We ran LDA on gallium replacing titanium (Ga_Ti) in A15 Ti₃Ir (site fraction 1/24) and found that its DOS within ~0.4 eV of EF is 1.282 states/eV per atom.

We ran HSE06 on ordered CsTiTe₀.₅Se₁.₅ [P1, #1] and found that its density is 3.915 g/cc, its nearest-neighbor distance averaged over all atoms is 2.816 Å, its a is 6.170 Å, its length of lattice vector b is 7.795 Å, its c-axis length is 7.804 Å and its average bond length from Te to its 2 closest atoms is 2.670 Å.

We ran TASK on MgIrZn₂ [I4/mmm, #139] and found that its DOS within ~0.4 eV of EF is 0.300 states/eV per atom.

We ran r2SCAN on a neutral Zn-on-Rh antisite in TaRhZn2 [P4mm] (32-atom cell, from the pure elements) and found that its formation enthalpy is 1.5 eV.

When the (101̄0) surface of LuIrAl [P6̄2m, #189] (6.0 Å thin film) is calculated with HSE06 (remark: doubtful), the DOS within ~0.2 eV of EF is 0.415 states/eV per atom.

When WCr4 [I4/m] is calculated with PBEsol, the E_f is 0.1 eV atom⁻¹.

When the (110) surface of Y₂RuNi [P4/mmm, #123] (9.5 Å thin film) is calculated with PBEsol, the calculated bandgap is 0.0 eV.

When Mn₃Ni₂ [P4/mmm, #123] is calculated with HSEsol, the net spin moment is 2.8 μB per atom.

We ran r²SCAN+D3(BJ)-ATM+SOC on Mg₂AuAg [Fm3̄m, #225] and found that its average volume per atom is 17 A^3/atom.

We ran AM05 on ordered Hf₀.₇₅Zr₀.₂₅IrNi [Cm, #8] (remark: doubtful: it includes the strain energy of another functional's geometry) and found that its E_f is -0.6 eV atom⁻¹.

We ran PBEsol on a (001)-oriented slab of CaInF₆ (≈13-Å-thick layer) and found that its a is 6.092 Å, its nearest-neighbor distance averaged over all atoms is 2.088 Å and its vertical distance between the top and bottom atoms is 12.79 Å.

When tin replacing aluminum (Sn_Al) in Ir₇Al [Fm3̄m, #225] (site fraction 1/4) is calculated with PET-MAD-S 1.6 (machine-learned potential), the energy of substitution is 1.5 eV.

When an atomically thin sheet of SbAsO₃ is calculated with r2SCAN, the ionization potential (IP) is 6.3 eV.

We ran PBEsol on a neutral missing molybdenum atom (v_Mo) (8-fold site) in Mo₅Cr₄ [I4/mmm, #139] (27-site supercell) and found that its DOS within ~0.4 eV of EF is 0.825 states/eV per atom.

We ran HSE06 on the (100) surface of Pd3In [Pmmn] (4.6 Å film) (remark: doubtful) and found that its vacuum work function is 4.7 eV.

When the (001) surface of Ca₂FeN₂ [C2/m, #12] (5.6 Å thin film) is calculated with HSE06 (remark: not the ground state; doubtful), the vacuum work function is 2.0 eV.

We ran r²SCAN+D3(BJ)-ATM on tellurium replacing arsenic (Te_As) (site 4 of 4) in BiAs₂S₄ [P1, #1] (site fraction 1/8) and found that its energy of substitution is 0.8 eV.

When a neutral missing phosphorus atom (v_P) (site 2 of 2) in MgMn₂P₂O₈F₂ [P1, #1] (30-site supercell) is calculated with r2SCAN (remark: doubtful: the cell isn't fully relaxed), the net spin magnetic moment per cell is 13 μB and the maximum site-projected spin moment is 3.457 μB.

When a neutral Ir-on-In antisite in Ir3RhIn4 [I4/mmm] (32-atom cell) is calculated with r2SCAN, the mean outward relaxation of the nearest neighbours around the defect is -0.029 Å and the maximum host-atom displacement is 0.087 Å.

When the (101̄0) surface of Rb₂CdSnCl₆ [R3̄, #148] (4.4 Å thin film) is calculated with SevenNet-l3i5 (machine-learned potential), the E_surf is 0.1 J m⁻².

When tin replacing antimony (Sn_Sb) (6-fold site) in CaV₃Sb₄ [Fmmm, #69] (site fraction 1/16) is calculated with r²SCAN+SOC, the DOS within ~0.4 eV of EF is 0.715 states/eV per atom.

When lithium hexatitanate [C2/m, #12] is calculated with r2SCAN, the a is 15.39 Å, the length of lattice vector b is 3.752 Å, the c-axis length is 9.166 Å and the conventional-cell β is 99.39 degrees. Experiment gives Li2Ti6O13 (C2/m) a = 15.35, b = 3.753, c = 9.146 Å (295 K, neutron powder diffraction, on the paper's own axes).

We ran HSE12 on the (100) surface of La₂Ni₂Ga [C2/c, #15] (13.6 Å thin film) and found that its DOS within ~0.2 eV of EF is 0.360 states/eV per atom.

We ran PBEsol on platinum replacing rhodium (Pt_Rh) (8-fold site) in Sc₃Rh₄Ga [R3̄m, #166] (site fraction 1/16) and found that its energy of substitution is 0.0 eV.

We ran LDA on the (110) surface of SrSnS₂ [P2₁/m, #11] (8.8 Å thin film) (remark: doubtful: it includes the strain energy of another functional's geometry) and found that its E_surf is 0.4 J m⁻².

We ran LDA on the (010) surface of MgVO₃ [Cmcm, #63] (20.3 Å thin film) and found that its maximum site-projected spin moment is 1.130 μB.

When Pd substituting for Co in TaCoAl5 [P4/mmm] (1 in 4) is calculated with PET-OMat-S (machine-learned potential), the energy of substitution is 0.1 eV.

We ran PBEsol+DMFT on a neutral missing boron atom (v_B) in MnCo₃B₂ [Fmm2, #42] (36-site supercell) and found that its largest paramagnetic-state d-shell local moment at long times is 2.571 μB and its largest instantaneous d-shell magnetic moment is 3.001 μB.

We ran vdW-DF2 on the (101) surface of ordered LaGa₀.₈Al₀.₂ [P4/mmm, #123] (10.9 Å thin film) and found that its DOS within ~0.2 eV of EF is 0.864 states/eV per atom.

When ZrNiGe half-Heusler is calculated with HSEsol+SOC, the electron effective mass m* is 0.50 m_e.

We ran MS1 on YSc₈ [I4/mmm, #139] and found that its DOS within ~0.2 eV of EF is 1.909 states/eV per atom.

We ran AM05 on the (101̄0) surface of V₂ZnN [P6₃/mmc, #194] (9.9 Å thin film) and found that its vacuum work function is 3.5 eV.